compound	symmetry	functional	K_0 [GPa]	measured
L21 SnTaCo₂	-	DFT (r2SCAN)	199	-
Bi₂₅FeO₃₉ (bismuth iron oxide)	P1, no. 1	r2SCAN+U	49	-
intermetallic Cs₃AlBi₂	P2₁/c, no. 14	r2SCAN+rVV10	11	-
Li₂TiS₃ (lithium titanium sulfide)	P-1, no. 2	DFT (r2SCAN)	53	-
Nb₂Ge (niobium germanide)	Pnma, no. 62	DFT (r2SCAN)	188	-
intermetallic Ba₂Au₃Ga₅	Ibam, no. 72	DFT (r2SCAN)	66	-
CuCd₂InSe₄ (copper cadmium indium selenide)	I-42m, no. 121	r2SCAN+rVV10	59	-
Li₅Mg₂Cu₄Ge₄ (lithium magnesium copper germanide)	F-43m, no. 216	r2SCAN+rVV10	72	-
AlB2-type ZrB₂	-	DFT (r2SCAN)	243	bulk modulus = 240.1 GPa (single crystal, 300 K, rectangular parallelepiped resonance)
NdAg₂Ge₂ (neodymium silver germanide)	I4/mmm, no. 139	DFT (r2SCAN)	91	-
Fe₃Ge₂O₈	P2₁/c, no. 14	r2SCAN+U	141	-
BeCrO₄ (beryllium chromium oxide)	I-4, no. 82	r2SCAN+U	12	-